Relaxed structures from a DFT study of Mn on Si's site in GeSi (F-43m)

They can include metastable forms and reference structures, such as a clean host or a free molecule. Learned potentials proposed many of the starting structures, and made any amorphous part.

A periodic cell (Ge27MnSi26, net moment 3 μB), relaxed in DD-RSH-CAM:
54
Lattice="-8.3202 0 8.3202 0 8.3202 8.3202 -8.3202 8.3202 0" pbc="T T T"
Ge -5.546 2.775 2.77
Ge -8.306 5.562 2.778
Ge -5.506 8.322 2.815
Ge -0.113 2.878 2.877
Si -4.157 4.163 4.159
Si -6.899 6.95 4.152
Si -9.714 9.669 4.175
Ge -5.553 5.553 5.533
Ge -2.774 8.315 5.542
Ge -11.089 11.088 5.547
Ge -8.3 8.301 5.555
Ge -5.531 11.072 5.553
Si -6.941 4.171 6.904
Si -9.697 6.925 6.94
Si -4.155 6.926 6.929
Si -12.462 9.67 6.921
Si -6.93 9.708 6.94
Si -9.701 12.481 6.937
Ge -5.441 2.877 8.203
Ge -0.065 8.304 8.248
Ge -8.31 5.532 8.325
Ge -13.862 5.562 8.328
Ge -11.082 8.303 8.336
Ge -5.54 8.308 8.318
Ge -8.311 11.094 8.326
Ge -2.777 11.078 8.31
Ge -11.078 13.874 8.328
Si -9.732 4.171 9.693
Si -6.93 6.932 9.707
Si -12.488 6.952 9.734
Si -9.697 9.709 9.707
Si -4.164 9.709 9.706
Mn -15.261 9.78 9.695
Si -12.455 12.48 9.723
Si -6.93 12.497 9.708
Si -9.693 15.265 9.702
Ge -11.105 5.556 11.083
Ge -8.319 8.308 11.095
Ge -2.781 8.307 11.084
Ge -11.084 11.072 11.107
Ge -13.87 13.852 11.087
Si -9.707 6.926 12.482
Si -12.467 9.679 12.491
Si -6.93 9.708 12.472
Si -15.236 12.481 12.503
Si -9.697 12.487 12.473
Si -12.483 15.243 12.475
Ge -5.554 8.307 13.857
Ge -8.325 11.078 13.859
Ge -16.629 13.872 13.878
Ge -11.09 13.859 13.867
Si -9.727 9.693 15.229
Si -12.485 12.487 15.259
Si -15.26 15.264 15.261

A periodic cell (Ge27MnSi26, charge -1, net moment 4 μB), relaxed in DD-RSH-CAM:
54
Lattice="-8.3202 0 8.3202 0 8.3202 8.3202 -8.3202 8.3202 0" pbc="T T T"
Ge -8.322 5.546 2.779
Ge -5.544 8.302 2.776
Si -6.897 6.934 4.143
Si -9.686 9.701 4.145
Si -4.157 4.164 4.159
Ge -5.561 5.554 5.528
Ge -8.302 8.304 5.532
Ge -11.092 11.076 5.545
Si -6.931 4.184 6.91
Si -9.705 6.943 6.932
Si -4.148 6.926 6.919
Si -12.493 9.7 6.949
Si -6.932 9.707 6.93
Si -9.707 12.482 6.931
Ge -5.477 2.901 8.257
Ge -13.858 5.546 8.314
Ge -8.317 5.548 8.319
Ge -11.105 8.304 8.334
Ge -5.536 8.312 8.312
Ge -8.317 11.09 8.321
Ge -11.077 13.873 8.333
Ge -8.326 16.608 8.306
Si -9.725 4.184 9.706
Si -12.495 6.935 9.739
Si -6.93 6.942 9.707
Si -9.709 9.707 9.705
Si -4.152 9.706 9.707
Mn -15.263 9.788 9.695
Si -12.454 12.506 9.712
Si -6.931 12.489 9.706
Si -9.692 15.249 9.675
Ge -11.109 5.555 11.076
Ge -8.326 8.312 11.101
Ge -11.107 11.071 11.101
Ge -5.545 11.089 11.091
Ge -13.861 13.873 11.097
Ge -11.074 16.626 11.079
Ge -8.377 2.901 11.162
Si -9.717 6.926 12.49
Si -12.492 9.653 12.466
Si -6.929 9.705 12.483
Si -15.246 12.507 12.505
Si -9.701 12.462 12.482
Si -12.472 15.265 12.484
Ge -11.094 8.341 13.863
Ge -13.857 11.07 13.851
Ge -8.321 11.068 13.886
Ge -16.625 13.872 13.88
Ge -11.089 13.854 13.868
Ge -13.878 16.625 13.882
Si -9.693 9.651 15.262
Si -12.475 12.461 15.256
Si -15.282 15.247 15.263
Ge -11.069 11.069 16.635

A periodic cell (Ge27MnSi26, charge -2, net moment 5 μB), relaxed in DD-RSH-CAM:
54
Lattice="-8.3202 0 8.3202 0 8.3202 8.3202 -8.3202 8.3202 0" pbc="T T T"
Ge -5.565 8.309 2.749
Ge -5.542 2.772 2.775
Ge -8.323 5.553 2.782
Ge -11.079 8.305 2.778
Ge -0.073 2.823 2.855
Si -6.9 6.948 4.146
Si -4.159 4.187 4.159
Si -9.728 9.729 4.184
Ge -2.771 2.776 5.545
Ge -5.568 5.565 5.532
Ge -8.321 8.304 5.534
Ge -8.312 2.757 5.581
Ge -13.859 8.305 5.56
Si -6.888 4.171 6.924
Si -9.697 6.92 6.94
Si -4.148 6.94 6.917
Si -12.452 9.729 6.909
Si -6.933 9.708 6.921
Si -9.704 12.504 6.933
Ge -5.458 2.822 8.248
Ge -11.058 2.758 8.323
Ge -8.309 5.513 8.327
Ge -13.855 5.553 8.313
Ge -11.101 8.305 8.316
Ge -5.541 8.315 8.316
Ge -8.319 11.092 8.317
Ge -11.082 13.883 8.336
Ge -8.313 16.603 8.325
Si -9.716 4.174 9.746
Si -12.49 6.947 9.735
Si -6.929 6.93 9.707
Si -9.714 9.709 9.705
Si -4.147 9.707 9.709
Mn -15.27 9.833 9.688
Si -12.461 12.497 9.674
Si -6.931 12.493 9.706
Si -9.7 15.258 9.68
Ge -11.106 5.566 11.071
Ge -8.32 8.314 11.098
Ge -11.118 11.08 11.095
Ge -13.868 13.838 11.09
Si -9.719 6.939 12.49
Si -12.501 9.653 12.456
Si -6.927 9.707 12.491
Si -15.286 12.494 12.493
Si -9.694 12.454 12.478
Si -12.479 15.241 12.479
Ge -13.863 11.08 13.837
Ge -11.095 8.352 13.862
Ge -11.088 13.838 13.869
Ge -16.619 13.882 13.875
Si -9.686 9.65 15.271
Si -12.481 12.455 15.261
Si -15.278 15.258 15.258

A periodic cell (Ge27MnSi26, charge +3, net moment 4 μB), relaxed in DD-RSH-CAM with forces of up to 0.11 eV/Å left:
54
Lattice="-8.3202 0 8.3202 0 8.3202 8.3202 -8.3202 8.3202 0" pbc="T T T"
Ge -2.784 5.57 2.795
Ge -5.463 8.225 2.882
Ge -0.17 2.948 2.959
Si -4.174 4.151 4.131
Si -6.994 6.926 4.149
Si -9.719 9.634 4.179
Ge -2.754 2.826 5.528
Ge -5.526 5.574 5.507
Ge -2.779 8.313 5.544
Ge -11.098 5.543 5.556
Ge -0.02 5.574 5.576
Ge -8.317 8.309 5.582
Ge -5.541 11.072 5.584
Si -6.992 4.194 6.884
Si -9.719 6.927 6.937
Si -4.165 6.937 6.929
Si -12.439 9.654 6.905
Si -6.928 9.692 6.949
Si -9.672 12.462 6.957
Ge -5.297 3.047 8.062
Ge -0.149 8.174 8.184
Ge -8.318 5.571 8.329
Ge -2.761 5.554 8.284
Ge -11.069 8.32 8.341
Ge -5.547 8.305 8.325
Ge -8.306 11.067 8.335
Ge -2.792 11.075 8.322
Ge -5.541 13.828 8.338
Mn -15.216 9.841 9.629
Si -9.731 4.173 9.662
Si -12.486 6.93 9.671
Si -6.932 6.936 9.708
Si -9.692 9.7 9.717
Si -4.165 9.694 9.698
Si -6.931 12.457 9.71
Si -12.447 12.493 9.785
Si -9.706 15.228 9.77
Ge -5.558 5.573 11.103
Ge -8.314 8.31 11.094
Ge -2.804 8.312 11.09
Ge -11.067 11.061 11.111
Ge -5.546 11.071 11.082
Ge -8.316 13.816 11.096
Si -9.698 6.941 12.481
Si -12.48 9.717 12.496
Si -6.932 9.704 12.464
Si -15.198 12.493 12.525
Si -9.722 12.482 12.496
Si -12.474 15.248 12.494
Ge -5.553 8.328 13.842
Ge -8.322 11.069 13.837
Si -9.723 9.725 15.234
Si -12.47 12.479 15.255
Si -15.181 15.241 15.264

A periodic cell (Ge27MnSi26, charge -3), relaxed in DD-RSH-CAM:
54
Lattice="-8.3202 0 8.3202 0 8.3202 8.3202 -8.3202 8.3202 0" pbc="T T T"
Ge -5.544 2.793 2.777
Ge -8.316 5.608 2.777
Ge -11.069 8.328 2.782
Ge -5.453 8.323 2.87
Si -9.671 9.769 4.133
Si -4.146 4.186 4.173
Si -6.872 6.961 4.178
Ge -8.32 8.329 5.534
Ge -8.308 2.801 5.58
Ge -5.566 5.536 5.562
Ge -11.089 5.561 5.551
Ge -13.857 8.329 5.571
Ge -11.086 11.069 5.553
Si -4.147 6.945 6.929
Si -6.927 9.729 6.928
Si -9.708 12.509 6.932
Si -6.859 4.131 6.992
Si -9.687 6.944 6.953
Si -12.506 9.769 6.969
Ge -8.334 0.088 8.303
Ge -11.062 2.801 8.33
Ge -8.311 5.508 8.327
Ge -13.864 5.608 8.322
Ge -11.106 8.329 8.321
Ge -5.541 8.329 8.325
Ge -8.313 11.114 8.327
Ge -13.98 10.98 8.446
Ge -11.088 13.868 8.355
Si -12.525 12.461 9.646
Si -9.694 15.304 9.649
Si -6.93 6.93 9.711
Si -9.711 9.728 9.713
Si -4.144 9.729 9.71
Si -6.928 12.529 9.712
Si -9.648 4.131 9.776
Si -12.463 6.959 9.768
Mn -15.197 9.505 9.762
Ge -16.515 10.979 10.977
Ge -11.076 5.536 11.073
Ge -8.314 8.329 11.1
Ge -11.11 11.125 11.089
Ge -13.864 13.836 11.097
Si -15.317 12.461 12.434
Si -9.711 6.945 12.494
Si -12.455 9.725 12.506
Si -6.93 9.729 12.497
Si -9.688 12.502 12.475
Si -12.488 15.268 12.472
Ge -13.873 11.125 13.847
Ge -11.086 8.361 13.874
Ge -16.606 13.868 13.872
Si -9.71 9.713 15.249
Si -12.488 12.502 15.27
Si -15.311 15.305 15.264

A periodic cell (Ge27MnSi26, charge -3, net moment 4 μB), relaxed in DD-RSH-CAM:
54
Lattice="-8.3202 0 8.3202 0 8.3202 8.3202 -8.3202 8.3202 0" pbc="T T T"
Ge -5.543 2.777 2.776
Ge -0.039 2.816 2.834
Ge -8.317 5.563 2.787
Ge -11.077 8.318 2.777
Ge -5.524 8.299 2.795
Si -4.156 4.187 4.163
Si -6.888 6.954 4.162
Si -9.711 9.742 4.18
Ge -5.564 5.558 5.543
Ge -8.308 8.318 5.544
Ge -8.309 2.763 5.582
Ge -11.084 5.536 5.556
Ge -13.863 8.318 5.564
Ge -11.086 11.094 5.554
Si -6.887 4.173 6.94
Si -9.689 6.935 6.95
Si -4.144 6.947 6.929
Si -12.46 9.742 6.928
Si -6.922 9.724 6.937
Si -9.695 12.505 6.945
Ge -11.059 2.764 8.329
Ge -5.484 2.817 8.281
Ge -8.3 5.521 8.338
Ge -13.853 5.563 8.323
Ge -11.095 8.318 8.332
Ge -5.534 8.316 8.324
Ge -8.309 11.095 8.332
Ge -8.332 16.607 8.309
Ge -11.078 13.876 8.35
Si -6.924 6.948 9.716
Si -9.702 9.724 9.719
Si -4.148 9.725 9.711
Mn -15.249 9.761 9.71
Si -12.466 12.499 9.684
Si -6.927 12.511 9.713
Si -9.699 15.27 9.679
Si -9.7 4.175 9.751
Si -12.476 6.953 9.752
Ge -11.095 5.558 11.076
Ge -8.316 8.316 11.107
Ge -11.108 11.085 11.104
Ge -13.867 13.844 11.095
Si -9.709 6.947 12.498
Si -12.483 9.675 12.477
Si -6.928 9.725 12.491
Si -15.279 12.497 12.493
Si -9.693 12.48 12.488
Si -12.477 15.258 12.483
Ge -11.087 8.349 13.873
Ge -13.857 11.085 13.851
Ge -16.61 13.875 13.884
Si -9.687 9.673 15.273
Si -12.473 12.48 15.265
Si -15.281 15.271 15.262

A periodic cell (Ge27MnSi26, charge +3, net moment 2 μB), relaxed in DD-RSH-CAM:
54
Lattice="-8.3202 0 8.3202 0 8.3202 8.3202 -8.3202 8.3202 0" pbc="T T T"
Ge -5.542 2.783 2.775
Ge -5.494 8.253 2.819
Ge -0.176 2.929 2.949
Si -4.168 4.169 4.15
Si -6.963 6.924 4.148
Si -9.736 9.643 4.192
Ge -2.771 2.811 5.546
Ge -5.543 5.583 5.53
Ge -5.542 11.077 5.547
Ge -8.312 8.312 5.568
Si -6.956 4.176 6.9
Si -9.702 6.905 6.932
Si -4.154 6.937 6.928
Si -12.443 9.643 6.902
Si -6.933 9.69 6.939
Si -9.693 12.487 6.943
Ge -5.363 2.929 8.147
Ge -8.308 5.56 8.326
Ge -2.758 5.579 8.316
Ge -0.058 8.241 8.263
Ge -11.065 8.311 8.323
Ge -5.543 8.328 8.321
Ge -8.318 11.101 8.318
Ge -2.773 11.081 8.318
Ge -5.543 13.846 8.315
Si -9.74 4.178 9.674
Si -12.488 6.923 9.666
Si -6.929 6.931 9.707
Si -9.696 9.69 9.705
Si -4.163 9.693 9.71
Mn -15.265 9.872 9.692
Si -12.441 12.495 9.743
Si -6.931 12.457 9.706
Si -9.698 15.24 9.746
Ge -11.108 5.585 11.095
Ge -5.551 5.559 11.088
Ge -8.315 8.328 11.095
Ge -2.795 8.312 11.091
Ge -11.086 11.077 11.098
Ge -8.318 13.846 11.098
Si -9.707 6.936 12.483
Si -12.481 9.678 12.475
Si -6.926 9.693 12.475
Si -9.703 12.446 12.484
Si -15.22 12.493 12.513
Si -12.479 15.229 12.481
Ge -5.548 8.312 13.846
Ge -8.32 5.577 13.878
Ge -11.091 8.342 13.866
Ge -8.316 11.081 13.868
Ge -11.091 13.857 13.867
Si -9.703 9.683 15.255
Si -12.477 12.445 15.25
Si -15.219 15.241 15.26

A periodic cell (Ge27MnSi26, charge +1, net moment 2 μB), relaxed in DD-RSH-CAM:
54
Lattice="-8.3202 0 8.3202 0 8.3202 8.3202 -8.3202 8.3202 0" pbc="T T T"
Ge -2.783 5.564 2.786
Ge -5.475 8.237 2.843
Ge -0.109 2.877 2.892
Si -4.171 4.163 4.145
Si -6.966 6.927 4.165
Si -9.733 9.678 4.188
Ge -2.772 2.803 5.546
Ge -5.532 5.566 5.53
Ge -2.771 8.315 5.545
Ge -5.543 11.082 5.55
Ge -0.011 5.563 5.558
Ge -8.318 8.319 5.564
Si -6.944 4.189 6.901
Si -9.705 6.924 6.929
Si -4.162 6.949 6.934
Si -12.448 9.678 6.905
Si -6.926 9.709 6.937
Si -9.691 12.482 6.946
Ge -5.429 2.877 8.204
Ge -0.07 8.229 8.244
Ge -8.314 5.549 8.32
Ge -2.762 5.561 8.304
Ge -11.071 8.316 8.318
Ge -5.548 8.318 8.325
Ge -8.315 11.08 8.325
Ge -2.773 11.084 8.318
Ge -5.545 13.843 8.321
Si -9.731 4.185 9.688
Si -12.472 6.926 9.672
Si -6.931 6.935 9.706
Si -9.702 9.708 9.711
Si -4.158 9.709 9.701
Mn -15.261 9.79 9.697
Si -12.449 12.505 9.729
Si -6.931 12.469 9.706
Si -9.713 15.243 9.741
Ge -5.547 5.553 11.092
Ge -8.312 8.318 11.088
Ge -2.79 8.316 11.095
Ge -11.086 11.082 11.097
Ge -5.546 11.08 11.088
Ge -8.316 13.843 11.092
Si -9.7 6.948 12.476
Si -12.467 9.707 12.491
Si -6.935 9.71 12.476
Si -15.231 12.508 12.511
Si -9.705 12.475 12.485
Si -12.474 15.244 12.485
Ge -5.543 8.318 13.848
Ge -8.317 11.083 13.866
Ge -11.09 13.854 13.867
Si -9.715 9.707 15.241
Si -12.474 12.475 15.25
Si -15.215 15.242 15.244

A periodic cell (Ge27MnSi26, charge +1, net moment 4 μB), relaxed in DD-RSH-CAM:
54
Lattice="-8.3202 0 8.3202 0 8.3202 8.3202 -8.3202 8.3202 0" pbc="T T T"
Ge -5.54 5.549 0.01
Ge -8.305 5.549 2.779
Ge -2.8 5.573 2.778
Ge -0.178 2.938 2.941
Si -4.167 4.143 4.149
Si -6.903 6.943 4.141
Si -9.72 9.627 4.183
Ge -2.769 2.789 5.547
Ge -5.538 5.571 5.52
Ge -2.774 8.314 5.542
Ge -0.002 5.569 5.569
Ge -8.294 8.295 5.565
Ge -5.525 11.067 5.552
Si -6.947 4.176 6.888
Si -9.701 6.912 6.934
Si -4.159 6.926 6.935
Si -12.454 9.628 6.916
Si -6.927 9.704 6.937
Si -9.692 12.463 6.946
Ge -5.378 2.937 8.137
Ge -8.31 5.542 8.326
Ge -2.746 5.57 8.315
Ge -11.072 8.295 8.342
Ge -5.545 8.317 8.322
Ge -8.31 11.083 8.328
Ge -2.775 11.075 8.307
Si -9.746 4.176 9.686
Si -12.498 6.945 9.729
Si -6.931 6.928 9.706
Si -9.701 9.704 9.71
Si -4.16 9.703 9.702
Mn -15.263 9.872 9.694
Si -12.443 12.481 9.733
Si -6.931 12.477 9.706
Si -9.685 15.257 9.711
Ge -5.551 5.543 11.087
Ge -13.857 8.34 11.105
Ge -8.315 8.317 11.091
Ge -2.791 8.302 11.079
Ge -11.085 11.067 11.114
Ge -5.55 11.083 11.085
Si -9.702 6.926 12.477
Si -12.475 9.656 12.482
Si -6.934 9.704 12.476
Si -15.227 12.483 12.517
Si -9.7 12.477 12.478
Si -12.479 15.23 12.48
Ge -5.558 8.302 13.847
Ge -8.329 11.074 13.861
Ge -11.09 13.853 13.868
Si -9.72 9.672 15.237
Si -12.48 12.477 15.256
Si -15.252 15.255 15.271
Ge -8.359 8.317 16.594

A periodic cell (Ge27MnSi26, charge -1, atomic moments summing to 3.6 μB), relaxed in r2SCAN:
54
Lattice="-8.3202 0 8.3202 0 8.3202 8.3202 -8.3202 8.3202 0" pbc="T T T"
Ge -2.791 5.548 2.759
Ge -8.327 5.552 2.778
Ge -5.572 8.324 2.751
Si -6.901 6.936 4.146
Si -9.676 9.696 4.138
Si -4.157 4.158 4.159
Ge -5.558 5.549 5.528
Ge -8.304 8.303 5.538
Ge -11.099 11.067 5.544
Ge -5.542 11.074 5.534
Ge -8.319 13.869 5.56
Si -6.931 4.176 6.918
Si -9.708 6.937 6.932
Si -4.159 6.929 6.924
Si -6.934 9.707 6.934
Si -9.71 12.467 6.93
Si -12.511 9.689 6.958
Ge -11.069 2.751 8.317
Ge -5.54 2.849 8.304
Ge -8.323 5.543 8.318
Ge -16.621 8.308 8.323
Ge -11.106 8.303 8.335
Ge -5.543 8.313 8.321
Ge -8.319 11.088 8.328
Ge -11.081 13.868 8.319
Si -9.713 4.172 9.713
Si -12.498 6.934 9.735
Si -6.934 6.93 9.709
Si -9.715 9.705 9.71
Si -4.154 9.708 9.708
Mn -15.271 9.76 9.697
Si -12.47 12.494 9.697
Si -6.934 12.49 9.709
Si -9.699 15.249 9.671
Ge -8.319 2.856 11.114
Ge -8.328 8.309 11.097
Ge -11.119 11.072 11.098
Ge -5.547 11.091 11.091
Ge -13.863 13.861 11.096
Ge -11.077 16.628 11.078
Si -9.721 6.926 12.485
Si -12.501 9.651 12.468
Si -6.934 9.705 12.477
Si -15.256 12.5 12.503
Si -9.708 12.46 12.477
Si -12.471 15.254 12.478
Ge -11.098 8.335 13.864
Ge -8.324 11.071 13.881
Ge -11.09 13.852 13.867
Ge -13.879 16.622 13.865
Si -9.693 9.65 15.264
Si -12.474 12.46 15.256
Si -15.282 15.246 15.254
Ge -13.862 13.866 16.632
